At the r2SCAN level, a sheet of WTe2 [Pmn21] (2 layers) shows a vacuum work function of 4.49 eV. As measured, WTe2 (Pmn21) has a work function of 4.9 eV ((001) face, laser ARPES).
According to PBEsol, the FeMn$_{3}$Te$_{4}$(10-10) surface [P-3m1, trigonal] (7.1 Å film) has an average nearest-neighbor distance ⟨d$_{NN}$⟩ of 2.613 angstrom, a slab thickness between the outermost nuclei of 5.989 angstrom and a minimum distance between any two atoms of 2.440 angstrom.
At the LDA level, neutral Se on the S site (site 4 of 6) in ZrHf$_{3}$S$_{6}$Se$_{2}$ [Cm, monoclinic] (24-atom cell) shows a computed width of the largest electronic gap close to E$_{F}$ of 0.310 eV and a computed gap between the highest occupied and lowest unoccupied levels of 0.310 eV.
According to PBE, a neutral O vacancy (site 6 of 6) in WMoO6 [Pm] (32-atom cell) has a net spin magnetisation per cell of 0.000 μB and a max. atomic spin moment m$_{s}$ of 0.000 μB.
At the optB86b-vdW level, neutral H in an interstitial position in B20 chromium monosilicide (32-atom cell) shows a D(E) averaged from about 0.4 eV below to about 0.4 eV above E$_{F}$ of 0.974 states/eV per atom, a near-E$_{F}$ spin polarization of 0.17 %, a net spin magnetisation per cell of 0.118 μB and a max. atomic spin moment m$_{s}$ of 0.011 μB.
At the r2SCAN level, B1 cadmium(II) telluride shows a lattice parameter along the a axis of 6.086 angstrom, a ρ$_{calc}$ of 7.071 g/cm^3, an average nearest-neighbor distance ⟨d$_{NN}$⟩ of 3.043 angstrom and an average distance between Cd and its 6 nearest neighbours of 3.043 angstrom. Measurements on CdTe (F-43m) find a density of 5.86 g/cm³ (300 K).
According to PBE, the (110) surface of L10 NiMn [P4/mmm] (8.2 Å film) has an average nearest-neighbor distance ⟨d$_{NN}$⟩ of 2.476 angstrom, a slab thickness between the outermost nuclei of 6.262 angstrom and a minimum distance between any two atoms of 2.418 angstrom.
According to MACE-MPA-0+D3(BJ) (machine-learned potential), a neutral As-site vacancy in trilithium arsenide [P6/mmm, hexagonal] (32-atom cell, As-rich) has a formation energy of 3.55 eV.
At the MACE-MPA-0 (machine-learned potential) level, the (010) surface of HfTa2C3 [Immm] (6.7 Å film) shows a specific surface energy of 2.01 J/m².
At the PBEsol level, neutral Mo on the Nb site in Al$_{12}$MoNb$_{2}$Ta [Pmmm, orthorhombic] (32-atom cell, from the pure elements) shows a formation energy of 0.73 eV.
At the WC level, PbCaSr$_{2}$O [P4/mmm, tetragonal] (remark: doubtful: the cell and its end members may not have kept one structure) shows a Sr$_{3}$PbO–Ca$_{3}$PbO mixing energy (Pm-3m endmembers as reference) of 17.64 meV per atom.
According to PET-MAD-S 1.6 (machine-learned potential), rubidium hexabromoantimonate(IV) [Fm-3m, cubic] has an atomic volume of 34.4 Å3/atom. When Rb2SbBr6 (I41/amd) is measured, the volume is 34.54 Å³/atom (diffraction).
At the WC level, a thin film exposing the (110) face of FePt (about 8 Å thick, with Ru for the outermost Fe) shows a vacuum work function of 5.14 eV.
According to r2SCAN, Al$_{2}$ClF$_{5}$ [I4/mmm, tetragonal] has a ρ$_{calc}$ of 2.878 g/cm^3, an average nearest-neighbor distance ⟨d$_{NN}$⟩ of 1.869 angstrom, a lattice parameter along the a axis of 5.056 angstrom, a cell parameter along the c axis of 8.325 angstrom, an average distance between F and its 2 nearest neighbours of 1.815 angstrom and an average distance between Cl and its 2 nearest neighbours of 2.280 angstrom.
At the r2SCAN+rVV10 level, Ga$_{2}$In$_{3}$Al$_{3}$P$_{6}$As$_{2}$ [P1, triclinic] shows an electron effective mass of 0.20 m₀.
At the PW91 level, O substituting for N (next to 3 Mo and 3 W) in W2MoN3 [Pmn21] (16.7% O) shows a D(E) averaged from about 0.4 eV below to about 0.4 eV above E$_{F}$ of 0.366 states/eV per atom.
According to EAM (force field), the Al$_{6}$Ni(11-20) surface [R-3m, rhombohedral] (7.1 Å film) has a specific surface energy of 1.12 J/m².
At the PBE level, the (10-10) surface of CrMoN2 [P63/mmc] (4.8 Å film) (remark: doubtful) shows a computed E$_{g}$ of 0.00 eV.
According to vdW-DF-cx, AuMgF$_{3}$ [Pm-3m, cubic] has a D(E) averaged from about 0.4 eV below to about 0.4 eV above E$_{F}$ of 0.960 states/eV per atom.
At the PBE level, WGeSi [Cmcm] shows a lattice parameter along the a axis of 4.654 angstrom, a b lattice parameter of 8.071 angstrom, a cell parameter along the c axis of 4.648 angstrom, a ρ$_{calc}$ of 10.82 g/cm^3, an average nearest-neighbor distance ⟨d$_{NN}$⟩ of 2.650 angstrom and a minimum distance between any two atoms of 2.649 angstrom.
At the LDA level, the (001) surface of Ti2NbN3 [I4/mmm] (6.4 Å film) shows a D(E) averaged from about 0.2 eV below to about 0.2 eV above E$_{F}$ of 0.343 states/eV per atom.
According to r2SCAN, Ta2Nb3TiC6 [Pm] has a lattice parameter along the a axis of 5.452 angstrom, a b lattice parameter of 3.152 angstrom, a cell parameter along the c axis of 7.715 angstrom and an interaxial angle β in the conventional cell of 90.03 deg.
At the PBE level, the CaGeSi(11-20) surface [R3m, rhombohedral] (11.8 Å film) shows a vacuum work function of 3.11 eV.
According to PBEsol, a neutral Si interstitial in ordered Si$_{0.5}$Ge$_{0.5}$ [R3m, rhombohedral] (under +0.5% of biaxial strain in the (0001) plane ({111} on the underlying cubic axes), 32-atom cell, Si-rich) has a formation energy of 3.30 eV.